Simulation summary

PBE+U run on orthorhombic V₂Ag₄O₇ (space group No. 61) (remark: it relaxed far from the starting structure) finished: average volume per atom = 16 Å³/atom
revTPSS run on monoclinic TaCl₅ (space group No. 12) (remark: it relaxed far from the starting structure) finished: average volume per atom = 43 Å³/atom; vs measured: volume = 26.38 Å³/atom (193 K, diffraction)
optB88-vdW run on monoclinic NdPO₄ (space group No. 14) finished: average volume per atom = 12 Å³/atom; vs measured: volume = 12.14 Å³/atom (diffraction)
PBE+D3 run on vaesite (NiS₂) (remark: D3 may have made this false) finished: average volume per atom = 14 Å³/atom; vs measured: volume = 15.24 Å³/atom (135 K, diffraction)
vdW-DF-cx run on Tl2Hg3Se4 (space group C2/c) finished: average volume per atom = 27 Å³/atom; vs measured: volume = 27.26 Å³/atom (293 K, diffraction)
revPBE run on rhombohedral Na₃Li(SO₄)₂·6H₂O (space group No. 161) finished: average volume per atom = 11 Å³/atom
MS2 run on villiaumite (NaF) finished: average volume per atom = 12 Å³/atom; vs measured: volume = 12.44 Å³/atom (303 K, diffraction)
BEEF-vdW run on perovskite CuKF₃ (space group No. 140) finished: average volume per atom = 15 Å³/atom; vs measured: volume = 13.49 Å³/atom (diffraction)
revPBE run on antiferroelectric orthorhombic HfPbO₃ finished: average volume per atom = 15 Å³/atom; vs measured: volume = 13.97 Å³/atom (diffraction)
revTPSS run on rhombohedral ScCl₃ (space group No. 148) (remark: it relaxed far from the starting structure) finished: average volume per atom = 33 Å³/atom; vs measured: volume = 26.11 Å³/atom (293 K, diffraction)
revPBE run on cubic CeB₆ (space group No. 221) finished: average volume per atom = 10 Å³/atom; vs measured: volume = 10.11 Å³/atom (100 K, diffraction)
PBE+D3 run on CdCl2 (space group R-3m) finished: average volume per atom = 25 Å³/atom; vs measured: volume = 24.94 Å³/atom (diffraction)